- Ga3PAs2 (space group P3m1), on the lattice of In3PAs2: GGA-PBEsol (remark: doubtful: the k-mesh, or the interpolation on it, may be too coarse) shear modulus (VRH average) 29.94 GPa, aggregate Young's modulus Y (VRH) 60.43 GPa, second-order elastic constant C11 61.63 GPa, second-order elastic constant C12 2.40 GPa, Poisson's ratio (Voigt–Reuss–Hill average) 0.009, polycrystalline longitudinal elastic wave velocity vl 3.908 km/s
- C3CrTa2 (space group P-3m1): PET-OMat-S (machine-learned potential) shear modulus (VRH average) 170.1 GPa, aggregate Young's modulus Y (VRH) 417.4 GPa, second-order elastic constant C11 492.1 GPa, second-order elastic constant C12 146.8 GPa, second-order elastic constant C13 158.3 GPa, second-order elastic constant C33 393.9 GPa
- ordered MnSe0.5Te0.5 (space group P-6m2): PET-OMat-S (machine-learned potential) shear modulus (VRH average) 21.05 GPa, aggregate Young's modulus Y (VRH) 51.52 GPa, second-order elastic constant C11 58.70 GPa, second-order elastic constant C12 16.31 GPa, second-order elastic constant C13 17.74 GPa, second-order elastic constant C33 58.88 GPa
- AgAl3Cu (space group Cm): EAM (force field) (remark: doubtful: it relaxed to a cell whose proportions differ from the given one's by over 8%) shear modulus (VRH average) 36.21 GPa, aggregate Young's modulus Y (VRH) 98.12 GPa, Poisson's ratio (Voigt–Reuss–Hill average) 0.355, polycrystalline longitudinal elastic wave velocity vl 5.515 km/s, transverse sound velocity vt of the polycrystalline aggregate 2.616 km/s, Debye characteristic temperature from elastic data 348.9 K
- Sc2GaAl2N5 (space group R-3m): PET-MAD-S 1.6+D3(BJ) (machine-learned potential) shear modulus (VRH average) 171.9 GPa, aggregate Young's modulus Y (VRH) 415.9 GPa, second-order elastic constant C11 490.4 GPa, second-order elastic constant C12 131.9 GPa, second-order elastic constant C13 88.12 GPa, second-order elastic constant C33 551.4 GPa
- ZrGeSi2O8 (space group Cmm2): MACE-MPA-0 (machine-learned potential) shear modulus (VRH average) 139.4 GPa, aggregate Young's modulus Y (VRH) 346.4 GPa
- CsCl-type AlRu: MACE-MPA-0 (machine-learned potential) shear modulus (VRH average) 120.6 GPa, aggregate Young's modulus Y (VRH) 298.6 GPa, second-order elastic constant C11 354.8 GPa, second-order elastic constant C12 107.8 GPa, second-order elastic constant C44 118.7 GPa, Poisson's ratio (Voigt–Reuss–Hill average) 0.238 [measured: shear modulus 106 GPa (polycrystal, experimental column of Table 8), Young's modulus 267 GPa (B2), Poisson's ratio 0.28 (polycrystal, experimental column of Table 8)]
- MgPbS2 (space group R-3m): PET-MAD-S 1.6 (machine-learned potential) shear modulus (VRH average) 37.24 GPa, aggregate Young's modulus Y (VRH) 93.49 GPa, second-order elastic constant C11 105.6 GPa, second-order elastic constant C12 38.98 GPa, second-order elastic constant C13 41.88 GPa, second-order elastic constant C33 117.6 GPa
- GeO6SiSn2 (space group R3): SevenNet-l3i5 (machine-learned potential) shear modulus (VRH average) 17.96 GPa, aggregate Young's modulus Y (VRH) 45.99 GPa, second-order elastic constant C11 174.4 GPa, second-order elastic constant C12 55.11 GPa, second-order elastic constant C13 4.02 GPa, second-order elastic constant C33 16.41 GPa
- Ag3Co3Sn2 (space group Pmm2): MACE-MPA-0 (machine-learned potential) shear modulus (VRH average) 30.94 GPa, aggregate Young's modulus Y (VRH) 83.01 GPa, Poisson's ratio (Voigt–Reuss–Hill average) 0.342, polycrystalline longitudinal elastic wave velocity vl 3.693 km/s, transverse sound velocity vt of the polycrystalline aggregate 1.812 km/s, Debye characteristic temperature from elastic data 239.2 K
- NbO6Sr2Ti (space group P4/mmm): MACE-MPA-0 (machine-learned potential) shear modulus (VRH average) 90.19 GPa, aggregate Young's modulus Y (VRH) 230.5 GPa
- ordered Hf0.6Zr0.4N (space group C2/m): PET-MAD-S 1.6 (machine-learned potential) shear modulus (VRH average) 132.7 GPa, aggregate Young's modulus Y (VRH) 331.0 GPa, Poisson's ratio (Voigt–Reuss–Hill average) 0.248, polycrystalline longitudinal elastic wave velocity vl 5.984 km/s, transverse sound velocity vt of the polycrystalline aggregate 3.466 km/s, Debye characteristic temperature from elastic data 502.4 K